compound	space group	case	functional	remark	result
ScAlO3	R3c	-	AFQMC on cohesion (against r²SCAN)	-	correction by AFQMC to the cohesive energy -0.05 eV per atom
BiCr2O5	P21/c	-	r²SCAN	-	shear modulus 69 GPa; Young's modulus 179 GPa
PtTe	R-3m	-	a Pourbaix diagram (r²SCAN, with tabulated energies of ions and oxides)	-	share of its atoms other than O and H that dissolve or leave as gas at pH 1 and 0.8 V 50 %; volume of the solids with oxygen that it turns into at pH 1 and 0.8 V, over its own 0.0; driving force to decompose in water at pH 1 and 0.8 V 0.43 eV per atom
Ca3As2	Fddd	no spin	r²SCAN+rVV10	-	volume 34.0 Å³ per atom
Mo2O3(0001)	R-3c	-	r²SCAN+U	-	ionization potential 4.66 eV
InIr2O6	P2_1/m	-	r²SCAN	-	net moment per magnetic atom with spins free to turn 0.00 μB
Gd2Ni2O5(102)	P4/mmm	-	r²SCAN+U	-	ionization potential 5.31 eV
La21Mn8Sn7C12	Fm-3m	-	r²SCAN	the magnetic order is undecided	net moment 0.00 μB per atom